Computed values

rhombohedral SnNiAs2 (#160)
functional: PBE
lattice parameter a: 3.988 Å
c-axis lattice parameter: 20.47 Å
crystal density: 5.781 g cm⁻³
average nearest-neighbor distance: 2.412 Å
smallest interatomic separation: 2.316 Å

rhombohedral WTiC2(11-20) slab (#166), 7.6 Å thick film
functional: r2SCAN+rVV10
remark: doubtful: it includes the strain energy of another functional's geometry
E_surf: 3.63 J/m2

trigonal ordered Hg0.5Cd0.5Se (#156)
functional: SevenNet-0+D3(BJ) (machine-learned potential)
average volume per atom: 29.2 Å³ per atom

tetragonal ordered Hf0.2Ti0.8N (#87)
functional: PET-OMat-S (machine-learned potential)
remark: without LO-TO splitting
highest optical phonon frequency at Γ: 598 cm^-1

Na6PBi (P-6m2), neutral Na vacancy (3-fold site), 24-atom cell, from the pure elements
functional: PBEsol
E_f: 1.16 eV

rhombohedral GaInSSe (#160), 2D sheet, N = 2 layers
functional: PBE+D3(BJ)
average nearest-neighbor distance: 2.507 Å
geometric thickness (center to center of the outermost atoms): 13.04 Å
average layer spacing d_avg: 8.026 Å

trigonal Mo3WSe6Te2 (#156), bromine dopant on a tellurium site (site 1 of 2), 1 in every 6 substituted
functional: PBE+D3(BJ)
energy of substitution: 0.38 eV

tetragonal ordered Mg0.5Zn0.5O (#115)
functional: PBEsol
lattice parameter a: 3.248 Å
c-axis lattice parameter: 4.482 Å
crystal density: 4.274 g cm⁻³
average nearest-neighbor distance: 1.971 Å
mean interatomic distance between zinc and its 4 nearest neighbouring atoms: 1.978 Å

monoclinic SnZr2HfS8 (#8), 2D sheet, 1 layer thick
functional: PET-OMat-S+D3(BJ) (machine-learned potential)
enthalpy of formation: -1.28 eV per atom

BaCaHfTiO6 (I-4)
functional: HSE06
calculated band gap: 4.38 eV

monoclinic NiPdGeSi (#6), neutral antisite germanium on the palladium sublattice (site 1 of 2), periodic cell with 32 atoms
functional: RPBE
N(E) within ~0.4 eV of EF: 0.330 states/eV per atom

monoclinic Ge2Si7C3 (#8), indium dopant on a germanium site (4-fold site), 1 in every 6 substituted
functional: r2SCAN
energy of substitution: 1.32 eV

monoclinic Sn2AuSb2(001) slab (#15), 13.0 Å thick film
functional: r2SCAN
remark: doubtful: it includes the strain energy of another functional's geometry
E_surf: 0.26 J/m2

orthorhombic Ag2W3 (#69)
functional: PBEsol
enthalpy of formation: 0.27 eV per atom

ordered GaSe0.5S0.5, 2D sheet
functional: PBEsol
remark: doubtful
CBM depth below vacuum: 3.72 eV

orthorhombic Ti2SO3 (#38)
functional: PBEsol
average volume per atom: 12.1 Å³ per atom

trigonal VScS2Se2 (#156), neutral vacant sulfur site (next to 3 Sc), periodic cell with 24 atoms
functional: PBE+D3(BJ)
mean outward displacement of first-shell atoms from the defect site: 0.193 Å
max. displacement of host atoms: 0.426 Å

orthorhombic indium monoiodide (#63)
functional: r2SCAN
lattice parameter a: 4.880 Å
lattice constant b: 12.89 Å
c-axis lattice parameter: 4.817 Å
crystal density: 5.300 g cm⁻³
average nearest-neighbor distance: 3.223 Å
smallest interatomic separation: 3.223 Å
measured: a = 4.75, b = 12.76, c = 4.91 Å (diffraction, on the paper's own axes), density = 5.32 g/cm³

HgZnTe2 (P-4m2)
functional: Stillinger-Weber (force field)
Voigt–Reuss–Hill shear modulus: 16.65 GPa
aggregate Young's modulus Y (VRH): 44.67 GPa
stiffness matrix element C11: 75.88 GPa
stiffness matrix element C12: 30.47 GPa
stiffness matrix element C13: 37.06 GPa
stiffness matrix element C33: 63.31 GPa

monoclinic VNbSnS6 (#8), 2D sheet, N = 2 layers
functional: r2SCAN
calculated band gap: 0.00 eV

ordered HfSe1.5S0.5, 2D sheet
functional: HSE03
CBM depth below vacuum: 4.95 eV

clinocervantite (antimony dioxide), (110) face, 7.9 Å thick film
functional: PBE+D3(BJ)
calculated band gap: 0.00 eV
measured: bulk SbO2 (Pna21): band gap = 3.26 eV (powder, UV-vis absorption at room temperature)

BaZrAl4Si2Ge2 (P2/m)
functional: PBE
formation energy referenced to the P2/m phases of BaZrAl4Ge4 and BaZrAl4Si4: 9.051 meV per atom

hexagonal Pt3Pa(0001) slab (#194), 7.5 Å thick film
functional: PBEsol
N(E) within ~0.2 eV of EF: 0.970 states/eV per atom

trigonal Al4TeSeS2 (#156), zinc dopant on an aluminum site (site 4 of 4), 25% Zn doping
functional: PBE+D3(BJ)
lattice parameter a: 3.780 Å
c-axis lattice parameter: 15.54 Å
mean distance between the dopant and its 4 nearest neighbours: 2.335 Å
change in cell volume per atom: -1.216 %

NbMoSe4 (Pmma)
functional: r2SCAN+D3(BJ)-ATM
enthalpy of formation: -0.86 eV per atom

trigonal Co8NbTa2Ti (#156), neutral vacant tantalum site (next to 12 Co, 3 Nb and 1 Ti), periodic cell with 36 atoms
functional: PBEsol
remark: doubtful
net spin magnetization integrated over the cell: 9.857 μ_B

YScNb2O8 (P2)
functional: PBEsol
average volume per atom: 11.4 Å³ per atom

BN (P-6m2), S substituting for N (site 1 of 2), 1 in 18
functional: rev-vdW-DF2
remark: doubtful: the cell's symmetry or starting geometry may have kept it from a lower structure
lattice parameter a: 2.547 Å
c-axis lattice parameter: 6.464 Å
mean distance between the dopant and its 3 nearest neighbours: 1.701 Å
change in cell volume per atom: 2.649 %

orthorhombic gallium(III) antimonide (#36), tin dopant on an antimony site, 25% Sn doping, -1% biaxial strain in the (10-10) plane
functional: PBEsol
lattice parameter a: 4.264 Å
lattice constant b: 7.482 Å
c-axis lattice parameter: 7.026 Å
mean distance between the dopant and its 4 nearest neighbours: 2.633 Å
change in cell volume per atom: -0.391 %

trigonal ordered PbS0.5Se0.5(11-20) slab (#156), 8.4 Å thick film
functional: optB88-vdW
CBM depth below vacuum: 3.71 eV

Ga5P2As3 (Cm), neutral As vacancy (site 1 of 2), 30-atom cell
functional: revTPSS
remark: doubtful: the moment doesn't fit the electron count, so bands are partly filled on this k-mesh
calculated energy separation between the highest filled and lowest empty states: 0.000 eV